- YTh3 [Pm-3m, cubic]: r²SCAN formation enthalpy 0.06 eV per atom
- Ag2SiP2 [I-42d]: r²SCAN mh* along the heaviest direction 0.40 mₑ, energy separation to the next band at the valence band maximum 0.94 eV, closest approach in energy of the top valence band to the next lower band around the VBM 0.87 eV, energy separation between the VBM and the opposite-spin valence band edge 0.00 eV
- Na2CdGe2S6 [Cc]: a photodiode's simulation (drift-diffusion, with HSE06's gap and AMSET on r²SCAN's bands) PD bandwidth 0.80 GHz, bandwidth × quantum efficiency 0.44 GHz, photodiode saturation current density 173.0 A/cm², QE at 355 nm 55 %
- ordered In0.75Al0.25P [P-43m, cubic], temperature: 300, grain: 2: Boltzmann equation in the hybrid HSE06 average lattice thermal conductivity at 300 K from the Boltzmann transport equation (HSE06) 40.85 W m-1 K-1, HSE06 Boltzmann-transport lattice thermal conductivity κl along the poorest-conducting direction at 300 K 40.85 W m-1 K-1, ratio of maximum to minimum directional lattice thermal conductivity at 300 K from the Boltzmann transport equation with HSE06 1.00, phonon ⟨Γ/ω⟩ at 300 K (HSE06, BTE) 0.50 %, HSE06 BTE fraction of phonon thermal conductivity arising from intermode tunneling at 300 K 0.42 %, orientationally averaged lattice thermal conductivity κ_lat with grain-boundary scattering (d = 2 nm, T = 300 K, HSE06-BTE) 0.652 W m-1 K-1
- CaRuSi [P4/nmm, tetragonal]: r²SCAN magnetic moment per atom 0.00 μB/atom
- AgCd2GaS4 [Pmn21, orthorhombic]: self-consistent phonons (a learned potential corrected by r²SCAN, on DFT's structure as the potential relaxed it when warm) vibrational contribution to the free energy at 300 K by SCPH with an interatomic potential corrected to the r2SCAN level -25.9 meV/atom, SCPH volume V at T = 300 K with an interatomic potential corrected to the r2SCAN level 23.64 A^3/atom, anharmonicity measure σ at 300 K from SCPH with an r2SCAN-corrected potential 0.271 [observed: volume 23.30 Å³/atom (293 K, diffraction)]
- Pd6Ag3Ge [P21/m, monoclinic]: r²SCAN mass per unit volume 10.98 g/cm³, decomposition energy ΔEd (compound minus competing phases) 19 meV/atom, cohesion energy 3.91 eV per atom, electronic density of states at the Fermi level N(EF) 0.38 per eV per atom
- Cu2Ga2Se3S [C2, monoclinic]: an optimally tuned hybrid with spin-orbit coupling calculated energy gap 1.62 eV [observed: CuGaS0.5Se1.5 (alloy, I-42d): optical gap 1.67 eV (absorption)]
- CuRuO4 [Cmmm, orthorhombic], double counting: following, bands: r2scan, kelvin: 600: r²SCAN+DMFT at 600 K, paramagnetic, with an assumed rate for phonons (remark: with mostly assumed scattering) DMFT resistivity at 600 K 65 uOhm cm
- Ti3SnO8 [P2, monoclinic]: r²SCAN mass per unit volume 4.98 g/cm³, decomposition energy ΔEd (compound minus competing phases) 26 meV/atom, cohesion energy 6.27 eV per atom
- Bi3FeMo2O12 [C2/c]: HSE calculated energy gap 3.60 eV
- Sc3MgN [Pm-3m, cubic]: G₀W₀@r²SCAN G0W0 quasiparticle lifetime of electrons 2 eV above the Fermi level 3.3 fs, electron IMFP at 2 eV (G0W0) 0.72 nm, electron IMFP at 5 eV (G0W0) 0.2 nm, hot-hole lifetime at 2 eV (G0W0) 1.6 fs, inelastic mean free path (IMFP) of 2 eV holes from G₀W₀ 0.8 nm
- Sr2Zn3Ge [Pmm2, orthorhombic]: r²SCAN mean atomic volume 25.0 A^3/atom
- Hf2TiO6 [P42/mnm, tetragonal]: r²SCAN shear elastic modulus 112 GPa, Young's modulus E 289 GPa
- angelellite (Fe4O3(AsO4)2): r²SCAN+U with the gap of HSE06, with independent particles film extinction coefficient at 248 nm 0.90, 248 nm refractive index (RI) of the film 2.45
- Sr4ZrN4 [P-1], (110) surface: r²SCAN surface formation energy 0.93 J m⁻²
- LiZr3Te6 [P-3m1, trigonal]: r²SCAN+rVV10, from the Fermi surface average plasma frequency ωp 2.51 eV
- Zr4C3N [R-3m, rhombohedral]: r²SCAN shear elastic modulus 181 GPa, Young's modulus E 432 GPa
- kesterite-type Cu2ZnSnS4: r²SCAN mass per unit volume 4.60 g/cm³, decomposition energy ΔEd (compound minus competing phases) 2 meV/atom, cohesion energy 3.62 eV per atom [observed: density 4.6 g/cm³ (tetragonal)]
- Sc2NiAs [P21/m, monoclinic]: GGA-PBEsol mean atomic volume 17.2 A^3/atom
- TiSiO3 [C2/m, monoclinic]: Boltzmann equation in r²SCAN+U+rVV10 (remark: without scattering by spins) smallest principal value of the lattice thermal conductivity tensor at 300 K from the Boltzmann transport equation with r²SCAN+U 18.80 W m-1 K-1, κ_lat anisotropy ratio (max/min) at 300 K from BTE calculations using r2SCAN with a Hubbard U correction 1.25, average lattice thermal conductivity at 300 K from the Boltzmann transport equation with r2SCAN+U 21.07 W m-1 K-1
- ScTe [P63/mmc, hexagonal]: r²SCAN+rVV10 B0 71 GPa
- SrMgSi [Pnma, orthorhombic]: r²SCAN magnetic moment per atom 0.00 μB/atom
- Hg12Ga [Im-3]: r²SCAN calculated energy gap 0.00 eV
- Y2ZrO5 [C2/c]: r²SCAN mass per unit volume 5.30 g/cm³, decomposition energy ΔEd (compound minus competing phases) 85 meV/atom, cohesion energy 7.28 eV per atom
- CoRu6Si [P4/mmm, tetragonal]: r²SCAN magnetic moment per atom 0.00 μB/atom
- LuCoGe [Pnma]: r²SCAN mass per unit volume 10.18 g/cm³, decomposition energy ΔEd (compound minus competing phases) -9 meV/atom, cohesion energy 4.95 eV per atom, electronic density of states at the Fermi level N(EF) 0.36 per eV per atom
- KInSe2 [I-42d]: HSE06+D3 HSE06 maximum zone-center phonon frequency without the non-analytical term correction 241 cm⁻¹, Raman scattering efficiency of the strongest peak above 50 cm⁻¹ (HSE06) 583.1 10⁻⁹ per cm and steradian, area of the most intense Raman band as a percentage of the total spectral area (HSE06) 55 %, HSE06-calculated total Raman efficiency S_tot for shifts above 50 cm⁻¹ without LO lines 1055.1 10⁻⁹ per cm and steradian, dominant Raman peak frequency from the HSE06 hybrid functional 155 cm⁻¹
- Sr3Si9B36C [R3m]: r²SCAN mass per unit volume 3.02 g/cm³, decomposition energy ΔEd (compound minus competing phases) 13 meV/atom, cohesion energy 5.92 eV per atom
- Mg2AgIn [Fm-3m, cubic]: r²SCAN, with independent particles film extinction coefficient at 193 nm 1.49, 193 nm refractive index (RI) of the film 0.41, thickness for OD 3 at 193 nm 80 nm
- Ca3AsN [Pnma]: AMSET without the carriers' screening of phonons (r²SCAN's bands fitted to HSE06's, with spin-orbit coupling) AMSET-calculated hole mobility μh at 600 K 12 cm² V⁻¹ s⁻¹, p-type PF_max (AMSET, 600 K) 5.5 μW/(cm K²), Seebeck coefficient calculated with AMSET at 600 K and a hole concentration of 10¹⁹ cm⁻³ 330 μV K⁻¹, peak p-type ZT at 600 K with an assumed lattice thermal conductivity 0.23, AMSET hole mobility along the second-best axis at 600 K 12 cm² V⁻¹ s⁻¹, polar optical phonon scattering rate of holes in the pure crystal at 600 K 267.2 per ps
- Sr2AmZrO6 [P4/mmm, tetragonal]: HSE06 with independent particles electronic dielectric constant ε∞ (HSE06, IPA) 3.92, optical absorption coefficient at 193 nm (HSE06 bands) 34.75 per μm